Simulation summary

Within r2SCAN+rVV10, BaZnAs2 (space group Pnma, No. 62) is found to have a bulk modulus K of 52 GPa. Within r²SCAN, CdPt2Ru3O12 (space group Cmmm, No. 65) is found to have a bulk modulus K of 228 GPa. Within r²SCAN, NaAc2SbO6 (space group P21/c) is found to have a bulk modulus K of 95 GPa. CaThTe2 (space group P4/mmm) was studied in r2SCAN+rVV10, where its bulk modulus K equals 65 GPa. Within r²SCAN, ZrZnAsN (space group Pmmn, No. 59) is found to have a bulk modulus K of 112 GPa. Na3LiWO5 (space group P-1, No. 2) was studied in r²SCAN, where its bulk modulus K equals 68 GPa. Within r2SCAN+rVV10, CsSn15Te15I (space group P1, No. 1) is found to have a bulk modulus K of 30 GPa. gallium(III) oxide (space group P63/mmc, No. 194) was studied in r²SCAN, where its bulk modulus K equals 216 GPa. In experiments on Ga2O3 (C2/m), the bulk modulus is 182.6 GPa (single crystal, resonant ultrasound spectroscopy). Within r2SCAN+U+rVV10, copper diselenite (space group C2/c, No. 15) is found to have a bulk modulus K of 32 GPa. Mg2ZnTeS2 (space group Cmc21, No. 36) was studied in r²SCAN, where its bulk modulus K equals 56 GPa. Mo20FeSi42 (space group P2, No. 3) was studied in r²SCAN, where its bulk modulus K equals 217 GPa. Zn3Ga6SnGe2As3P9 (space group Cm, No. 8) was studied in PBEsol, where its bulk modulus K equals 78 GPa. MnCoNiSi (space group F-43m, No. 216) was studied in r²SCAN, where its bulk modulus K equals 193 GPa. LiAu14Zn10In3 (space group R3) was studied in r²SCAN, where its bulk modulus K equals 107 GPa. NiS2O7 (space group P21/c, No. 14) was studied in r2SCAN+U, where its bulk modulus K equals 24 GPa. Within r²SCAN, Re3TcC2 (space group Pmc21, No. 26) is found to have a bulk modulus K of 410 GPa.